Computed values

Ga6PAs5 (space group P31m) by sX-LDA -> theoretical largest gap near EF 1.249 eV, theoretical energy separation between the highest filled and lowest empty states 1.249 eV
In4Al3P2As5 (space group P1) by hybrid DFT (HSE06) -> theoretical largest gap near EF 1.521 eV, theoretical energy separation between the highest filled and lowest empty states 1.521 eV
HgTe (space group F-43m), Sb substituting for Hg, 1 in 16 by hybrid DFT (HSE06) -> theoretical largest gap near EF 0.489 eV, theoretical energy separation between the highest filled and lowest empty states 0.000 eV; vs measured: undoped HgTe (F-43m): band gap 0.0 eV (300 K)
Hf2S3Se (space group No. 6), neutral native S interstitial, supercell of 24 atoms by HSE06+D3(BJ) -> theoretical largest gap near EF 1.571 eV, theoretical energy separation between the highest filled and lowest empty states 1.571 eV
Sr3VSi2O8 (space group No. 164), As substituting for Si, site fraction 1/6 by DD-RSH-CAM (remark: doubtful) -> theoretical largest gap near EF 2.644 eV
Cu2HgI4 (space group No. 111) by DFT-PBEsol -> theoretical largest gap near EF 0.662 eV, theoretical energy separation between the highest filled and lowest empty states 0.317 eV; vs measured: Cu2HgI4 (I-42m): band gap 1.96 eV (film, optical measurement)
HgZn2SSe2 (space group Imm2), As substituting for Se (next to 4 Zn), 1 in 10 by r2SCAN+D4 -> theoretical largest gap near EF 0.794 eV, theoretical energy separation between the highest filled and lowest empty states 0.000 eV
Hf2SnGeO8 (space group No. 6), N substituting for O (site 5 of 8), site fraction 1/16 by DSH -> theoretical largest gap near EF 3.718 eV, theoretical energy separation between the highest filled and lowest empty states 3.718 eV, total spin moment ms of the cell 1 μ_B, maximum spin magnetic moment on a single atom 0.737 μ_B